DFT results

## (010)-oriented Y6BiSe5 surface (C2/m, No. 12), 18.4 Å film
r²SCAN results
mean distance to the nearest neighbour: 2.855 Å
distance between the film's outermost nuclei: 16.72 Å
shortest distance between two atoms: 2.760 Å

## Ba2SrIn (P4/mmm, No. 123)
r²SCAN results
formation energy: -0.30 eV/atom

## Hf2TaSn2Se10 (C2/m, No. 12)
mBEEF results
density of states within about 0.4 eV of the Fermi level: 0.170 states/eV per atom

## Cs3KAu4 (Im-3m, No. 229)
GGA-PBEsol results
shear modulus (Hill average): 8.46 GPa
Young's modulus (Hill average): 21.50 GPa
highest zone-centre vibration of the computed cell: 84.41 cm⁻¹
energy of mixing from CsAu and KAu in the Pm-3m structure: 14.77 meV/atom
Poisson's ratio (Hill average): 0.270
longitudinal speed of sound in a polycrystal: 1.915 km/s

## LaCuGa3 (I4mm, No. 107)
DFT-LDA results
volume: 18.2 Å³/atom
experimental value: volume 19.17 Å³/atom (293 K, diffraction)

## Y2GeAs, (010)-oriented film, about 11 Å thick (on the ordered crystal's own axes)
HSE results
work function: 3.89 eV

## Sr2In (I4/mmm, No. 139), neutral In vacancy defect, 27-atom cell
AM05 results
density of states within about 0.4 eV of the Fermi level: 0.799 states/eV per atom

## SnPt2O6, nanosheet
r²SCAN results
lattice constant a: 3.143 Å
lattice constant b: 16.28 Å
height between the outermost atoms: 1.974 Å

## W3S4Te2 (Cm, No. 8), nanosheet, 2 layers
r²SCAN+D3(BJ) results
mean distance to the nearest neighbour: 2.472 Å
height between the outermost atoms: 10.21 Å
mean spacing of the layers: 6.684 Å

## TaSn2SSe5 (Cm, No. 8), neutral Li interstitial defect, 27-atom cell, from the pure elements
HSE06+D3(BJ) results
remark: doubtful: it includes the strain energy of another functional's geometry
formation energy: -2.11 eV

## (110)-oriented La5Cu4Zn surface (P4/mmm, No. 123), 7.6 Å film
r²SCAN results
mean distance to the nearest neighbour: 3.052 Å
distance between the film's outermost nuclei: 5.171 Å
shortest distance between two atoms: 2.914 Å

## (110)-oriented Rh4PtAl5 surface (P4/mmm, No. 123), 4.2 Å film
GGA-PBEsol results
computed band gap: 0.00 eV

## TaPt8 (I4/mmm), (110) surface, 11.8 Å film
r²SCAN results
work function: 5.35 eV

## (110)-oriented NaAuC2 surface (P4/mmm, No. 123), 5.3 Å film
GGA-PBEsol results
ionization energy: 5.53 eV

## (100)-oriented Sc2Al3Ge2 surface (C2/m, No. 12), 14.4 Å film
r²SCAN results
surface energy: 1.25 J/m2

## CaAg2S2 (P-3m1, No. 164)
DFT-LDA results
elastic constant C13: 55.34 GPa
elastic constant C33: 111.6 GPa
elastic constant C44: 35.16 GPa
Poisson's ratio (Hill average): 0.319
longitudinal speed of sound in a polycrystal: 4.686 km/s
transverse speed of sound in a polycrystal: 2.416 km/s

## Ca3PtAl3Sn2, (10-10)-oriented film, about 12 Å thick (on the ordered crystal's own axes)
DFT-LDA results
work function: 3.50 eV

## (010)-oriented Ta5Mo3 surface (C2/m, No. 12), 6.4 Å film
r²SCAN results
computed band gap: 0.00 eV

## RhPtCuAl (F-43m, No. 216), Ir substitutional on Pt, 1 in 8
GGA-PBEsol results
density of states within about 0.4 eV of the Fermi level: 0.539 states/eV per atom

## Li2ZnSiS4 (C2, No. 5)
SevenNet-l3i5 (machine-learned potential) results
volume: 19.8 Å³/atom

## ZrCoSi (Cmcm, No. 63)
SevenNet-l3i5 (machine-learned potential) results
volume: 14.9 Å³/atom

## Ga4GeSb2Te (I-42m), (100) surface, 9.0 Å film
HSE results
electron affinity: 4.03 eV

## Na4UO5 (I4/m, No. 87), vanadium substitutional on U, 1 in 4
GGA-PBEsol results
lattice constant a: 7.450 Å
lattice constant c: 4.666 Å
mean distance from the doped site to its 4 nearest neighbours: 1.805 Å
change in volume per atom: -1.330 %

## Sr2Bi2O2S3 (C2/m, No. 12)
GGA-PBEsol results
formation energy: -1.59 eV/atom

## aluminum nitride (AlN) (F-43m, No. 216)
DFT-LDA results
volume: 10.2 Å³/atom
experimental value: AlN (P63mc): volume 10.43 Å³/atom (diffraction)

## AcPtI, neutral Pt vacancy defect in a sheet, 24-atom cell, from the pure elements
r²SCAN results
formation energy: 1.85 eV

## PdNi3B2 (Fmm2, No. 42), neutral Pd vacancy defect, 36-atom cell, from the pure elements
HSE results
remark: doubtful: it includes the strain energy of another functional's geometry
formation energy: 1.27 eV

## tribarium silicate (Ba3SiO5) (I4/mcm, No. 140), Fe substitutional on Si, 1 in 4
HSE results
remark: doubtful: it includes the strain energy of another functional's geometry
substitution energy: 6.32 eV

## HgZnS2 (Pna21, No. 33)
r²SCAN+D4+SOC results
remark: doubtful: it includes the strain energy of another functional's geometry
formation energy: -0.66 eV/atom

## NiAgAl3 (R3m), (11-20) surface, 4.2 Å film
HSE12s results
remark: doubtful: the cells may differ in a second way, such as a distortion that only some of them made, so their differences needn't come from the stated change
density of states within about 0.2 eV of the Fermi level: 0.480 states/eV per atom

## CaLaPd4Ge2 (P-6m2), (11-20) surface, 4.3 Å film
r²SCAN results
surface energy: 0.96 J/m2

## Pd2CuIn4 (R-3m, No. 166)
GGA-PBEsol results
lowest optical phonon at the zone centre (negative if imaginary): 64.93 cm⁻¹